Computed values

We ran GW (G0W0@PBE) on hexagonal zinc telluride (P6_3mc) and found that its calculated band gap is 1.96 eV. Experiment gives ZnTe (P63mc) a band gap of 2.3 eV (nanostructure, micro-photoluminescence of single nanowires at room temperature).
When HgZn3Se2Te2 (P3m1) (+1.5% biaxial strain in the (0001) plane) is calculated with GGA-PBE, the average volume per atom is 28.8 Å³ per atom.
When hexagonal CsLiS (P6_3/mmc) is calculated with PET-OMAD-S+D3(BJ) (machine-learned potential), the softest optical mode frequency at q = 0 (negative if unstable) is 46.59 cm⁻¹.
When trigonal LiCu3In2 (P-3m1) is calculated with PET-MAD-S 1.6 (machine-learned potential), the ΔE_f is 0.07 eV/atom.
When orthorhombic Pt5Ni3 (Cmm2) is calculated with DFT-LDA, the DOS within ~0.2 eV of E_F is 1.819 states/eV per atom, the spin polarization near the Fermi level is -41.39 % and the maximum atom-resolved spin moment is 0.733 μB.
When trigonal ordered WSe1.25Te0.75 (P3m1) (biaxial ε_∥ = -3.6%, (0001) plane) is calculated with PBE+D3(BJ), the average volume per atom is 20.2 Å³ per atom.
When rhombohedral LiFe3Co2O8 (R3m) is calculated with PBE+U, the average volume per atom is 10.4 Å³ per atom.
We ran GGA-PBEsol on tetragonal ordered PbS0.5Se0.5 (P4/mmm) (at 1 gigapascals) and found that its average volume per atom is 26.6 Å³ per atom.
We ran MACE-MPA-0 (machine-learned potential) on rhombohedral Sn4PbGe5 (R3m) and found that its bulk modulus K is 42 GPa.
When orthorhombic CuCrSnS4 (Imma) (+4.5% [100]/[001] shear strain) is calculated with PBEsol+U, the maximum atom-resolved spin moment is 3.127 μB.
When monoclinic Ca2BiTaO6 (P2_1/c) is calculated with MACE-MPA-0+D3(BJ) (machine-learned potential), the ΔE_f is -2.70 eV/atom.
We ran GGA-PBEsol on orthorhombic Ti2Ta2Si3Ge (Pmm2) (biaxial ε_∥ = +3.6%, (001) plane) and found that its DOS within ~0.2 eV of E_F is 0.538 states/eV per atom, its strain energy is 35.08 meV atom⁻¹ and its average in-plane stress (tensile positive) is 9.678 GPa.